Computed values

When rhombohedral Co3Th in #166 (+0.5% isotropic strain within the (0001) plane) is calculated with PBEsol, the density of electronic states g(E) within roughly 0.4 eV on either side of the Fermi level is 1.462 states/eV per atom, the spin polarization near the Fermi level is -14.09 %, the maximum local spin moment is 0.570 μB, the elastic strain energy is 0.720 meV/atom and the avg. in-plane stress (+ = tension) is 1.491 GPa.

When trigonal Cd3MgTe4 in #156 is calculated with revPBE, the calculated smallest valence-to-conduction band gap at the same k-point is 0.947 eV.

We ran HSE03 on a 2D form of HfSe2Te2W and found that its calculated bandgap energy is 0.00 eV.

We ran PET-MAD-S 1.6+D3(BJ) (machine-learned potential) on monoclinic N2ScY in #12 (+3% isotropic strain within the (001) plane) and found that its elastic strain energy is 26.00 meV/atom and its avg. in-plane stress (+ = tension) is 10.10 GPa.

When hexagonal HfO9Si3Sr in #188 is calculated with HSE06@PBE, the calculated smallest valence-to-conduction band gap at the same k-point is 6.779 eV.

When 6H-CdI2 in #164 is calculated with SevenNet-l3i5+D3(BJ) (machine-learned potential), the ΔEf is -0.86 eV/atom. When CdI2 (phase not stated) is measured, the formation enthalpy is -203 kJ/mol (298 K).

When TiTa in Cmmm is calculated with PBE, the mean atomic volume is 17.7 Å³ per atom.

When TmV2F11 in I4/mcm is calculated with PBE+U, the mean atomic volume is 13.4 Å³ per atom.

We ran PBE on YbMg2SbBi in P3m1 (-2.25% uniaxial strain along [0001]) (remark: without LO-TO splitting) and found that its highest phonon wavenumber at q = 0 (without LO–TO splitting) is 229 1/cm.

We ran r2SCAN on tetragonal SSeZn2 in #115 (+1.6% isotropic strain within the (110) plane) and found that its calculated bandgap energy is 1.91 eV.

We ran PET-OMAD-S (machine-learned potential) on hexagonal CTi in #186 and found that its mean atomic volume is 11.7 Å³ per atom. In experiments on CTi (Fm-3m), the volume is 10.13 Å³/atom (diffraction).

We ran LDA on rhombohedral AgIn2 in #160 (uniaxial [11-20] strain of +1.5%) (remark: doubtful: the cells may differ in a second way, such as a distortion that only some of them made, so their differences needn't come from the stated change) and found that its mean atomic volume is 21.7 Å³ per atom. In experiments on unstrained AgIn2 (I4/mcm), the volume is 22.17 Å³/atom (diffraction).

We ran PBE on Co5B2P in I4/mcm and found that its ΔEf is -0.36 eV/atom.

We ran r2SCAN on trigonal CuO3Zn2 in #156 and found that its mass density is 5.741 g cm⁻³, its ⟨dNN⟩ is 1.959 Å, its unit cell dimension a is 3.214 Å, its lattice constant c is 15.66 Å and its average distance from the Cu site to its 4 nearest neighbors is 1.958 Å.

When tetragonal LaNbO4 in #115 (using the YNbO4 cell parameters) is calculated with HSE06@PBE, the calculated bandgap energy is 3.03 eV. In the lab, unstrained LaNbO4 (monoclinic fergusonite, C2/c) shows a band gap of 4.35 eV (powder, UV-vis diffuse reflectance).

When orthorhombic CrLuNa4O5 in #63 is calculated with PBE+U, the magnetic moment per atom is 0.27 μ_B/atom.